Task: estimate the HSE06 result for Ca2GaGeP (#11).
Answer: calculated E_g (direct) 1.03 eV and calculated band gap including spin-orbit coupling 0.33 eV

Q: What does HSE06 give for Ba3MgIrO6 (R-3c)?
A: The calculated E_g (direct) is 1.48 eV.

Task: estimate the HSE06 result for C40H24N6O8Zn2 (P-1).
Answer: calculated E_g (direct) 3.69 eV and calculated band gap including spin-orbit coupling 3.58 eV

Task: estimate the HSE06 result for PaFe4P12 (#204).
Answer: calculated E_g (direct) 1.29 eV

Q: What does HSE06 give for FrGdCdTe3 (#63)?
A: The calculated E_g (direct) is 2.27 eV and the calculated band gap including spin-orbit coupling is 1.88 eV.

Task: estimate the HSE06 result for MgTa2Ir3Sb3 (Cc).
Answer: calculated E_g (direct) 1.55 eV, calculated band gap including spin-orbit coupling 1.41 eV and calculated lowest direct energy gap with spin–orbit effects 1.51 eV

Q: What does HSE06 give for Sr4CoMn2O9 (#1)?
A: The calculated E_g (direct) is 3.59 eV.

Task: estimate the HSE06 result for C12H12N4 (P21/c).
Answer: calculated E_g (direct) 3.75 eV and calculated band gap including spin-orbit coupling 3.75 eV

Q: What does HSE06 give for CsMnScS3 (Cmcm)?
A: The calculated E_g (direct) is 2.79 eV.

Q: What does HSE06 give for LiIn3Cl6 (#225)?
A: The calculated E_g (direct) is 4.39 eV and the calculated band gap including spin-orbit coupling is 3.52 eV.

Task: estimate the HSE06 result for AgZnNiF6 (#15).
Answer: calculated E_g (direct) 2.19 eV

Q: What does HSE06 give for Li8NpO6 (#148)?
A: The calculated E_g (direct) is 3.77 eV.

Q: What does GW (G₀W₀@r2SCAN) give for HfS2 (#194)?
A: The calculated E_g (direct) is 2.93 eV, the Z_VBM is 0.76, the quasiparticle renormalization factor Z at the CBM is 0.78, the calculated band gap including spin-orbit coupling is 2.23 eV and the calculated lowest direct energy gap with spin–orbit effects is 2.94 eV.
As measured, HfS2 (P-3m1) has a band gap of 1.7 eV.

Q: What does HSE06 give for Ag3TeS3Cl (#160)?
A: The calculated E_g (direct) is 2.45 eV, the calculated band gap including spin-orbit coupling is 2.18 eV and the calculated lowest direct energy gap with spin–orbit effects is 2.37 eV.

Task: estimate the HSE06 result for CsBaPO4 (P21/m).
Answer: calculated E_g (direct) 6.28 eV and calculated band gap including spin-orbit coupling 6.21 eV

Task: estimate the HSE06 result for Fr2SnCl4 (I4/mmm).
Answer: calculated E_g (direct) 2.03 eV, calculated band gap including spin-orbit coupling 1.85 eV and calculated lowest direct energy gap with spin–orbit effects 1.85 eV

Task: estimate the HSE06 result for HfRuZn4 (F-43m).
Answer: calculated E_g (direct) 0.63 eV, calculated band gap including spin-orbit coupling 0.55 eV and calculated lowest direct energy gap with spin–orbit effects 0.55 eV

Q: What does r2SCAN give for Tm3Au3Sb4 (#220) (remark: 4f levels left out)?
A: The calculated E_g (direct) is 0.94 eV, the calculated band gap including spin-orbit coupling is 0.71 eV and the calculated lowest direct energy gap with spin–orbit effects is 0.82 eV.

Q: What does HSE06 give for PbLa2I2 (#164)?
A: The calculated E_g (direct) is 0.70 eV, the calculated band gap including spin-orbit coupling is 0.12 eV and the calculated lowest direct energy gap with spin–orbit effects is 0.55 eV.

Q: What does HSE06 give for Zn2ICl3 (Pmm2)?
A: The calculated E_g (direct) is 3.19 eV, the calculated band gap including spin-orbit coupling is 2.79 eV and the calculated lowest direct energy gap with spin–orbit effects is 3.05 eV.

Q: What does HSE06 give for CaAlSnH (P3m1)?
A: The calculated E_g (direct) is 1.66 eV, the calculated band gap including spin-orbit coupling is 0.74 eV and the calculated lowest direct energy gap with spin–orbit effects is 1.65 eV.

Q: What does HSE06 give for BiMg2HfO6 (#146)?
A: The calculated E_g (direct) is 2.48 eV and the calculated band gap including spin-orbit coupling is 0.90 eV.

Q: What does HSE06 give for La2CuScS5 (Pnma)?
A: The calculated E_g (direct) is 1.35 eV and the calculated band gap including spin-orbit coupling is 1.35 eV.

Q: What does r2SCAN+rVV10 give for Ra2Cd2P3 (C2/m)?
A: The calculated E_g (direct) is 0.45 eV and the calculated band gap including spin-orbit coupling is 0.40 eV.